Computed values

Calculations on tetragonal HfSiS [No. 129] with GGA-PBEsol yield an average volume per atom of 16 A^3/atom. Experimentally, it has a volume of 16.52 Å³/atom (diffraction). Calculations on trigonal CaZn$_2$P$_2$ [No. 164] with GGA-PBEsol yield an average volume per atom of 19 A^3/atom. When CaZn2P2 (P-3m1) is measured, the volume is 19.31 Å³/atom (diffraction). With rSCAN, we obtain for cubic LiI [No. 225] an average volume per atom of 27 A^3/atom. As measured, it has a volume of 27.00 Å³/atom (diffraction). Calculations on Pd (under 20 GPa pressure) with EAM (force field) yield an average volume per atom of 14 A^3/atom. Experimentally, Pd (Fm-3m) at ambient pressure has a volume of 14.75 Å³/atom (diffraction). With GGA-PBEsol, we obtain for trigonal SnSi$_3$ [No. 156] (+2% (0001) biaxial strain) an average volume per atom of 24 A^3/atom. With DFT-LDA, we obtain for cubic Li$_2$PtAl [No. 216] an average volume per atom of 13 A^3/atom. When Li2PtAl (F-43m) is measured, the volume is 13.47 Å³/atom (diffraction). With GGA-PBE, we obtain for trigonal Ru$_2$RhAl$_3$ [No. 164] an average volume per atom of 14 A^3/atom. Calculations on B32 NaIn with r²SCAN yield an average volume per atom of 25 A^3/atom. Experiment gives it a volume of 24.63 Å³/atom (diffraction). With EAM (force field), we obtain for Pt (under 20 GPa pressure) an average volume per atom of 14 A^3/atom. Experiment gives Pt (Fm-3m) at ambient pressure a volume of 15.09 Å³/atom (diffraction). With GGA-PBE, we obtain for trigonal TaVC [No. 156] an average volume per atom of 12 A^3/atom. Calculations on TaWMo2 [Fm-3m] with GGA-PBEsol yield an average volume per atom of 16 A^3/atom. Calculations on rock-salt TiN [Fm-3m] with GFN1-xTB (tight binding) yield an average volume per atom of 9 A^3/atom. Experiment gives TiN (Fm-3m) a volume of 9.49 Å³/atom (diffraction). Calculations on CsCl-type MgAg with MACE-MPA-0 (machine-learned potential) yield an average volume per atom of 18 A^3/atom. As measured, MgAg (Pm-3m) has a volume of 17.64 Å³/atom (diffraction). With RPBE, we obtain for cubic PbF$_2$ an average volume per atom of 19 A^3/atom. Measurements on it find a volume of 17.46 Å³/atom (diffraction). With EAM (force field), we obtain for hexagonal NiAg$_3$ [No. 187] an average volume per atom of 16 A^3/atom. Calculations on tetragonal LiNiBC [No. 129] with MACE-MPA-0 (machine-learned potential) yield an average volume per atom of 10 A^3/atom. With GGA-PBEsol, we obtain for rhombohedral Ca$_2$N [No. 166] an average volume per atom of 23 A^3/atom. Measurements on it find a volume of 24.02 Å³/atom (298 K, diffraction). Calculations on cubic La$_4$P$_3$Se [No. 221] with GGA-PBEsol yield an average volume per atom of 27 A^3/atom. Calculations on Nb2FeRuSb2 [P-4m2] with GGA-PBEsol yield an average volume per atom of 18 A^3/atom. Calculations on tetragonal GaAlSb$_2$ [No. 115] (+1.2% (001) biaxial strain) with PET-OMAD-S (machine-learned potential) yield an average volume per atom of 29 A^3/atom. Calculations on tetragonal YPd$_2$Si$_2$ [No. 139] with DFT-LDA yield an average volume per atom of 16 A^3/atom. Calculations on rhombohedral In$_2$NAs [No. 160] with r²SCAN yield an average volume per atom of 22 A^3/atom. Calculations on cubic NbWMo$_2$ [No. 225] with PET-OMAD-S (machine-learned potential) yield an average volume per atom of 16 A^3/atom. Calculations on trigonal Ti$_3$CN$_2$ [No. 164] with r²SCAN+D3(BJ) yield an average volume per atom of 10 A^3/atom. Calculations on AlB2-type YB2 [P6/mmm] with MACE-MPA-0 (machine-learned potential) yield an average volume per atom of 12 A^3/atom. In experiments on it, the volume is 11.98 Å³/atom (diffraction). With PET-MAD-S 1.6 (machine-learned potential), we obtain for hcp Ag (relaxed from hcp) an average volume per atom of 17 A^3/atom. In the lab, Ag (P63/mmc) shows a volume of 17.81 Å³/atom (diffraction). With rev-vdW-DF2, we obtain for L12 LaPd$_3$ [No. 221] an average volume per atom of 18 A^3/atom. Experimentally, it has a volume of 18.85 Å³/atom (diffraction). With WC, we obtain for cubic LaAg [No. 221] an average volume per atom of 26 A^3/atom. In experiments on it, the volume is 26.58 Å³/atom (diffraction). Calculations on bcc K with optB88-vdW yield an average volume per atom of 62 A^3/atom. When K (Im-3m) is measured, the volume is 75.62 Å³/atom (diffraction). With GGA-PBEsol, we obtain for W7Ta [P-4m2] an average volume per atom of 16 A^3/atom. Calculations on tetragonal InAl$_3$P$_4$ [No. 115] with GFN1-xTB (tight binding) yield an average volume per atom of 23 A^3/atom. With r²SCAN, we obtain for rhombohedral W$_3$Mo$_2$ [No. 166] an average volume per atom of 16 A^3/atom.